DFT results

* CaAl2P2 in P63/mmc: r2SCAN+rVV10 heat of formation -0.9 eV/atom
* KSr3Nb8O16 in P21/m, no spin: DFT-r2SCAN calculated E_gap 0.0 eV
* Ge2TeBr2 in R-3m, (01-18) surface: r2SCAN+rVV10 surface energy γ 0.2 J/m^2
* Sr3La5Al4Hf4O24 in R3: DFT-r2SCAN cell volume per atom 12 Å^3/atom
* Cs3ICl2 in P4/mmm: r2SCAN+rVV10 shear modulus G 11 GPa, Young's modulus 27 GPa
* calcite-type ferric borate in R-3c, hydrogen interstitial: r2SCAN+U H–host binding energy for a single guest atom -0.31 eV, effective volume of one added hydrogen atom 7.0 Å^3, change in total magnetic moment of the cell on adding one H atom 1 μ_B
* LiPbZnTaO6 in R3: r2SCAN+rVV10 heat of formation -2.1 eV/atom
* Li2ZnOsO6 in R3: r2SCAN+rVV10 calculated E_gap 1.2 eV
* Ca3Sc4O9 in Amm2, (100) surface: DFT-r2SCAN surface energy γ 1.6 J/m^2
* BiSbS4 in Cmc21: DFT-HSE06 calculated direct gap E_g^dir 1.67 eV
* Ta2Re2C2N in P63/mmc: DFT-r2SCAN density 16.25 g/cm^3, formation energy with respect to competing phases 110 meV per atom, cohesive energy (E_coh) 7.74 eV/atom, electronic DOS g(E_F) 0.27 per eV per atom
* CaBi4O9 in P2/c: DFT-HSE06 calculated direct gap E_g^dir 2.37 eV, bandgap calculated with spin–orbit coupling (SOC) 2.13 eV
* Ca3Mn2O5 in R-3m: DFT-HSE06 heat of formation -2.5 eV/atom
* Cd2Ni(BF4)2F6 in P-3: r2SCAN+rVV10 density 4.20 g/cm^3, formation energy with respect to competing phases 21 meV per atom, cohesive energy (E_coh) 4.24 eV/atom
* barium disilicate in P21/c: DFT-r2SCAN cell volume per atom 15 Å^3/atom; vs measured: BaSi2O5 (Pnma): volume 15.05 Å³/atom (diffraction)
* YPt2Cu7Au3 in Imm2, (013) surface: DFT-r2SCAN surface energy γ 1.5 J/m^2
* Pd2Al5 in I4/mmm, (107) surface: DFT-PBEsol surface energy γ 1.1 J/m^2
* AgTaMoS4 in P2/m: r2SCAN+rVV10 B_0 67 GPa
* Ba8Bi8AtCl39 in P1: HSEsol calculated E_gap 2.9 eV
* CsHfV12Sn7Sb7 in P-6m2: a learned potential, on a structure that the potential relaxed and DFT didn't equilibrium volume V_0 from ML force field relaxation only (no DFT relaxation) 21.00 Å^3/atom, formation energy from a machine-learning potential on its own relaxed structure without DFT relaxation -0.291 eV/atom, machine-learned force field energy above the hull of competing phases (MLFF-optimised geometry, not optimised by DFT) 9 meV per atom
* strontium hexafluorogermanate in R-3: DFT-r2SCAN heat of formation -3.3 eV/atom
* nickel orthogermanate in Fd-3m, neutral oxygen vacancy, in the oxygen-rich limit: r2SCAN+U formation enthalpy 4.4 eV
* Ga3AlO6 in R-3: DFT-r2SCAN total magnetic moment per atom 0.0 μ_B/atom
* La2VO5 in Pnma: DFT-HSE06 (remark: the magnetic order is undecided) largest atom-resolved magnetic moment 0.72 μ_B, saturation magnetization 0.00 T, magnetic energy difference ΔE = E_other − E_FM (lowest-energy other order) 0.0 meV per magnetic atom
* FeTi2N3 in P21/m: DFT-r2SCAN total magnetic moment per atom 0.0 μ_B/atom
* indium monobromide in Cmcm: HSE06+D3 calculated direct gap E_g^dir 1.61 eV, bandgap calculated with spin–orbit coupling (SOC) 1.21 eV, density 5.27 g/cm^3, formation energy with respect to competing phases -1 meV per atom; vs measured: smallest direct gap 2.33 eV (2 K, polarised reflection), band gap 2.13 eV (an indirect exciton gap, at 2 K, by wavelength-modulated absorption, on a single crystal), density 4.96 g/cm³ (orthorhombic)
* Ag2ScAlHf2Se8 in P2221: DFT-HSE06 total magnetic moment per atom 0.0 μ_B/atom
* RaNbO3 in P63/mmc: r2SCAN+rVV10 shear modulus G 80 GPa, Young's modulus 206 GPa
* PdBi3 in R-3m: DFT-r2SCAN cell volume per atom 30 Å^3/atom
* MnTiO4 in P4/m: r2SCAN+U heat of formation -2.5 eV/atom
* RbAgMgSnO4 in P21/c, palladium-on-silver substitution: the study of a defect (r2SCAN, along one configuration coordinate) full width at half maximum of the defect emission at 300 K 0.36 eV, HR factor of the defect 4.2
* Lu2HfSnS6 in C2/m: r2SCAN+rVV10 heat of formation -1.8 eV/atom